Simulation summary

crystal, space group, case, functional, remark, result, experimental value
C4H5BrClN3, P-1, -, r2SCAN+D3(BJ), doubtful, hole mass (harmonic mean over directions) 1.629 m_e, -
BAlN2, Pca2_1, +3% biaxial strain in the (001) plane, HSE06@PBE, -, computed smallest direct gap 5.486 eV, -
ZrTiTe4, P2/m, -1% uniaxial strain along [001], r2SCAN+D3(BJ), -, "energy relative to the unstrained cell 0.754 meV/atom; uniaxial stress, positive in tension -0.796 GPa", -
Cd3SSeTe, Imm2, -, BLYP, -, formation energy -0.47 eV/atom, -
C4H4I2ZnN2, Imma, -, rVV10, -, lowest optical phonon at the zone centre (negative if imaginary) 26.56 cm⁻¹, -
WSSe, P3m1, -, GFN1-xTB (tight binding), doubtful: it relaxed to a cell whose proportions differ from the given one's by over 8%, volume 17.8 Å³/atom, -
NaSrZrBiO6, F-43m, -, AM05, -, volume 14.1 Å³/atom, -
InBr, Cmcm, "-4.5% biaxial strain in the (010) plane, other dimensions held", PET-OMAD-S+D3(BJ) (machine-learned potential), without LO-TO splitting, highest zone-center phonon 126 cm-1, -
C15 NbCr2, Fd-3m, +1% uniaxial strain along [110], TM, -, density of states within about 0.2 eV of the Fermi level 1.096 states/eV per atom, -
Mo5W4Al, P4/mmm, on the lattice of Ta5W4Al, rMS-RPBEl, -, density of states within about 0.2 eV of the Fermi level 0.782 states/eV per atom, -
Co3PtNi2, P2/m, -, GGA-PBEsol, -, shortest distance from Co to its first shell of neighbours 2.400 Å; longest distance from Co to its first shell of neighbours 2.583 Å, -
BaSrCo4O8, P-3, -1.5% uniaxial strain along [0001], r²SCAN, -, largest spin moment on one atom 2.557 μB, -
VCr2InB4, Pmmm, -, HSE, -, density of states within about 0.2 eV of the Fermi level 0.263 states/eV per atom, -
InAl4BP6, Cm, -, HSE, -, computed band gap 1.56 eV, -
V3MoC4, P4/mmm, -, GFN1-xTB (tight binding), -, elastic constant C44 87.84 GPa; Poisson's ratio (Hill average) 0.286; longitudinal speed of sound in a polycrystal 7.537 km/s; transverse speed of sound in a polycrystal 4.128 km/s; elastic Debye temperature 659.6 K, -
Fe3Au8, C2/m, spins ferromagnetic, mBEEF, -, magnetic moment 0.91 μB/atom, -
Sc4IrCo3, P4/mmm, -, GGA-PBEsol, -, volume 15.0 Å³/atom, -
ZnBe2S3, Cc, -, HSE, -, onset of strong absorption (10 per μm) 5.616 eV; reflectance at 589 nm 15.32 %; refractive index at 589 nm 2.287; extinction coefficient at 589 nm 0.000; refractive index at 193 nm 3.538; extinction coefficient at 193 nm 0.673, -
SrAg4Zn, P-6m2, +2% biaxial strain in the (0001) plane, GGA-PBEsol, -, computed band gap 0.00 eV, -
hexagonal CdSe, -, +6.75% shear strain between [0001] and [11-20], LAK, -, hole mass (harmonic mean over directions) 0.328 m_e; energy relative to the unstrained cell 5.886 meV/atom; shear stress 0.911 GPa, unstrained CdSe (P63mc): hole mass = 0.6 m_e
ZrNbC2, P4/mmm, -, r²SCAN, -, volume 12.1 Å³/atom, -
FeCo5Zn2, I4/mmm, -, LDA, -, density of states within about 0.2 eV of the Fermi level 0.821 states/eV per atom; spin polarisation near the Fermi level -49.23 %; largest spin moment on one atom 2.467 μB, -
MoSe2, P-6m2, at 4 GPa, rev-vdW-DF2, -, computed smallest direct gap 1.518 eV, MoSe2 (P63/mmc) at ambient pressure: smallest direct gap = 1.54 eV (spectroscopic ellipsometry)
Ti2Co8NiGa, P3m1, -, GGA-PBEsol, -, density 8.396 g/cm³; mean distance to the nearest neighbour 2.379 Å; lattice constant a 4.607 Å; lattice constant c 7.485 Å; mean distance from the Ti site to its 16 nearest neighbours 2.743 Å, -
InSnBi, P-43m, on the lattice of AuSnBi, LDA, doubtful, density of states within about 0.4 eV of the Fermi level 0.503 states/eV per atom, -
Ga3AlO6, Cmc2_1, -, HSE, -, computed smallest direct gap 3.985 eV, "Al0.5Ga1.5O3 (alloy, monoclinic beta, C2/m): band gap = 5.15 eV (film, XPS energy loss onset)"
Nb3Mo3PbGe, R3, -, HISS, -, volume 16.6 Å³/atom, -
Ba3IrO6, C2/m, +1.2% biaxial strain in the (010) plane, HSE, -, "mean in-plane stress, positive in tension 1.685 GPa", -
ScFeC2, Amm2, +1.6% biaxial strain in the (001) plane, PBEsol+DMFT, -, largest lasting moment of a d shell in the paramagnet 0.524 μB; largest instantaneous moment of a d shell 1.792 μB; mass enhancement of the quasiparticles 1.521, -
NiPt2Al4, C2/m, -, SevenNet-0 (machine-learned potential), without LO-TO splitting, highest zone-center phonon 353 cm-1, -
C6H11NO5, P1, +1% uniaxial strain along [010], PET-OMAD-S+D3(BJ) (machine-learned potential), -, volume 7.8 Å³/atom, "unstrained C6H11NO5 (P1): volume = 8.15 Å³/atom (150 K, diffraction)"
SiO2, P6_322, -, GGA-PBEsol, -, volume 15.9 Å³/atom, SiO2 (P3221): volume = 12.56 Å³/atom (diffraction)